Si₈BAs [P1], compare: mixture; DFT (PBE); PBE-optimized volume 18.82 Å³/atom; PBE formation energy 0.001 eV/atom
LuHg8Ga [R-3m], compare: mixture; DFT (PBE); PBE-optimized volume 24.49 Å³/atom; PBE formation energy -0.056 eV/atom
TiSiS [P4/nmm], compare: mixture; DFT (PBE); PBE-optimized volume 14.95 Å³/atom; PBE formation energy -0.979 eV/atom
Na3TaTe4 [I-43m], compare: mixture; DFT (PBE); PBE-optimized volume 32.69 Å³/atom; PBE formation energy -0.612 eV/atom
PtGa [P213], compare: structure; DFT (PBE); PBE-optimized volume 15.36 Å³/atom; PBE formation energy -0.624 eV/atom; vs observed: formation enthalpy -114.6 kJ/mol (298 K, direct synthesis calorimetry)